First-principles data

| formula | symmetry | functional | remark | result | measured |
|---|---|---|---|---|---|
| BaCuDy2O5 | Pnma | revPBE | of the electrons alone, at long wavelengths | refractive index (RI) 2.50; optical anisotropy Δn 0.487 | - |
| sodium iodide (NaI) | Fm-3m | r2SCAN+D4 | - | static ε_r 6.8 | static permittivity = 7.26 (NaCl type, infrared reflectivity oscillator fit) |
| Tl2TeI6 | P21/c | BLYP | it relaxed far from the starting structure | volume per atom 58.9 Å^3/atom | volume = 40.12 Å³/atom (diffraction) |
| wurtzite cadmium(II) sulfide | P63mc | r2SCAN+D3 | without LO-TO splitting | top zone-centre optical mode 301 cm-1 | CdS (F-43m): highest zone-centre phonon = 246 cm⁻¹ (film, 4.1 nm, 100 K, in situ resonant Raman) |